We ran PET-MAD-S 1.6 (machine-learned potential) on Mg3Al2N4 (C2/c) (-0.75% biaxial strain in the (010) plane) and found that its volume is 10.8 Å3/atom.

When HfWN2 (P-6m2) (under biaxial strain of +1.5% in the (0001) plane) is calculated with optB88-vdW, the volume is 11.1 Å3/atom.

We ran SevenNet-0 (machine-learned potential) on Pt2SbAs (P-6m2) (+2% biaxial strain in the (0001) plane) and found that its volume is 20.3 Å3/atom.

We ran DFT-PBE on omeiite (OsAs2) (Pnnm) and found that its volume is 17.4 Å3/atom. In experiments on it, the volume is 16.66 Å³/atom (298 K, diffraction).

When ZrTi4N5 (I4/m) is calculated with DFT-PBEsol, the volume is 9.9 Å3/atom.

When Ge3Si3N8 (Imm2) (uniaxially strained by -4.5% along [100]) is calculated with PET-OMat-S (machine-learned potential), the volume is 9.0 Å3/atom.

When MgCdSSe (R3m) (+2.25% uniaxial strain along [11-20]) is calculated with DFT-PBEsol, the volume is 25.5 Å3/atom.

We ran DFT-r2SCAN on CoRuGeSi (P4mm) (under biaxial strain of -2% in the (110) plane) and found that its volume is 12.5 Å3/atom.

When CdCl2 (R-3m) (under biaxial strain of +2% in the (0001) plane) is calculated with RPBE+D3, the volume is 26.8 Å3/atom. When unstrained CdCl2 (R-3m) is measured, the volume is 24.94 Å³/atom (diffraction).

We ran SevenNet-0 (machine-learned potential) on Fe2PtNi (Pmmm) (under biaxial strain of +3% in the (001) plane) and found that its volume is 12.9 Å3/atom.

We ran DFT-PBEsol on Sn2CO2 (I-4m2) (at a pressure of 3 GPa) and found that its volume is 13.8 Å3/atom.

We ran PET-MAD-S 1.6 (machine-learned potential) on Cd4HgZnS6 (Cm) (at a pressure of 4 GPa) and found that its volume is 23.0 Å3/atom.

When BaCaRuO4 (I4mm) is calculated with DFT-PBE, the volume is 14.2 Å3/atom.

When B1 YS is calculated with rSCAN, the volume is 21.0 Å3/atom. Experiment gives it a volume of 20.65 Å³/atom (diffraction).

When h-BN (uniaxially strained by -1% along [11-20]) is calculated with rev-vdW-DF2, the volume is 8.9 Å3/atom. Measurements on unstrained BN (P63/mmc) find a volume of 9.04 Å³/atom (diffraction).

We ran DFT-PBEsol on cubic ReO3 (Pm-3m) (under biaxial strain of +0.5% in the (110) plane) and found that its volume is 13.4 Å3/atom. In experiments on unstrained ReO3 (Pm-3m), the volume is 13.02 Å³/atom (diffraction).